Simulation summary

Q: What does SevenNet-l3i5 (machine-learned potential) give for the (010) surface of rhombohedral ordered Mg0.2Hg0.8Te (R3m, No. 160) (9.2 Å slab)?
A: The surface energy per unit area is 0.12 J/m2.

Task: estimate the HSE12s result for a neutral titanium vacancy (Vac_Ti) in tetragonal IrV2Ti (P4_2/mmc, No. 131) (32 atoms per supercell).
Answer: density of states N(E) averaged over approximately EF ± 0.4 eV 0.601 states/eV per atom

Q: What does DFT-r2SCAN give for Ag2In3 (C2/m)?
A: The heat of formation is 0.00 eV/atom.

Task: estimate the optB88-vdW result for antimony on the tantalum site (Sb_Ta) (site 2 of 2) in hexagonal CrTa3Se8 (P-6m2, No. 187) (1 out of 9) (remark: not the ground state; doubtful).
Answer: total magnetization of the cell 6.747 Bohr magnetons

Q: What does GAM give for arsenic on the tellurium site (As_Te) (next to 3 Hf) in a sheet of SnHf3Se6Te2 (1 out of 6) (remark: doubtful)?
A: The electron work function is 5.39 eV.

Q: What does DFT-r2SCAN give for PrNi2In (Pmma)?
A: The theoretical band gap is 0.00 eV.

Task: estimate the r2SCAN+SOC result for aluminum on the magnesium site (Al_Mg) in orthorhombic La4Mg3 (Cmmm, No. 65) (1 out of 12) (remark: doubtful: it includes the strain energy of another functional's geometry).
Answer: substitution energy E_sub -0.64 eV

Q: What does DFT-HSE06 give for antimony on the selenium site (Sb_Se) (next to 2 Hg and 2 Zn) in orthorhombic ordered Cd0.2Hg0.4Zn0.4Se (F222, No. 22) (1 out of 15) (remark: doubtful: it includes the strain energy of another functional's geometry)?
A: The substitution energy E_sub is 2.14 eV.

Q: What does DFT-HSE06 give for the (110) surface of tetragonal Mo2Ta3 (I4/mmm, No. 139) (9.1 Å slab) (remark: doubtful: it includes the strain energy of another functional's geometry)?
A: The surface energy per unit area is 2.79 J/m2.

Q: What does DFT (LDA) give for the (110) surface of tetragonal Zn4PdHf (P4/mmm, No. 123) (10.6 Å slab)?
A: The density of states N(E) averaged over approximately EF ± 0.2 eV is 0.520 states/eV per atom.

Q: What does DFT-PBEsol give for the (10-10) surface of hexagonal Ga3RhCa3Ge2 (P-62m, No. 189) (5.9 Å slab)?
A: The surface energy per unit area is 1.09 J/m2.

Q: What does DFT-PBEsol give for a neutral aluminum vacancy (V_Al) in orthorhombic AlAg2Ca5 (Fmmm, No. 69) (32-site supercell, all Δμ = 0 relative to the elemental phases)?
A: The E_f is 0.99 eV.

Task: estimate the HISS result for Br substituting for F in a sheet of TiF (1 in 18).
Answer: electron work function 3.80 eV

Task: estimate the r2SCAN+rVV10 result for the (110) surface of FeCo4 (I4/m) (13.2 Å film).
Answer: density of states N(E) averaged over approximately EF ± 0.2 eV 0.791 states/eV per atom, spin polarization around the Fermi energy -66.35 % and highest spin moment of any atom 2.995 Bohr magnetons

Q: What does r2SCAN+D4 give for the (100) surface of monoclinic Zn9Mg2Ca (C2/m, No. 12) (8.5 Å slab)?
A: The surface energy per unit area is 1.13 J/m2.

Task: estimate the DFT-HSE06 result for the (100) surface of orthorhombic PtNa2S2 (Immm, No. 71) (10.6 Å slab) (remark: doubtful).
Answer: electron work function 4.35 eV

Task: estimate the optB88-vdW result for a neutral sulfur vacancy (V_S) (site 5 of 8) in monoclinic Mo2WTaS8 (Pm, No. 6) (24 atoms per supercell).
Answer: density of states N(E) averaged over approximately EF ± 0.4 eV 0.333 states/eV per atom

Task: estimate the DFT (LDA) result for ruthenium on the hafnium site (Ru_Hf) (6-fold site) in tetragonal Hf3Ge2 (P4/mbm, No. 127) (1 out of 18) (remark: doubtful: it includes the strain energy of another functional's geometry).
Answer: substitution energy E_sub 1.55 eV

Task: estimate the DFT-r2SCAN result for rhombohedral MoLa3O6 (R-3, No. 148) (remark: not the ground state).
Answer: theoretical highest occupied to lowest unoccupied eigenvalue gap 1.265 eV

Task: estimate the DFT (LDA) result for the (101) surface of tetragonal Al2TeSe4 (I4/m, No. 87) (9.7 Å slab).
Answer: theoretical direct band gap 1.587 eV

Task: estimate the DFT-PBEsol result for tetragonal ZrTbSb (I4/mmm, No. 139).
Answer: cell parameter a 4.227 angstrom, unit-cell parameter c 16.51 angstrom, mass density 8.376 g/cc, mean distance to the closest neighbouring atom 3.034 angstrom and minimum nearest-neighbour distance 2.989 angstrom
As measured, it has a = 4.251 Å (powder X-ray diffraction).

Task: estimate the DFT-HSE06 result for the (010) surface of orthorhombic Na2KP (Pmmn, No. 59) (16.0 Å slab).
Answer: theoretical band gap 0.91 eV

Task: estimate the r2SCAN+D3(BJ) result for the (010) surface of orthorhombic Ga2ZnSr (Cmcm, No. 63) (10.6 Å slab).
Answer: electron work function 2.64 eV

Q: What does DFT-PBEsol give for tetragonal Rh2Mg2Sr (P4/mbm, No. 127)?
A: The theoretical band gap is 0.00 eV.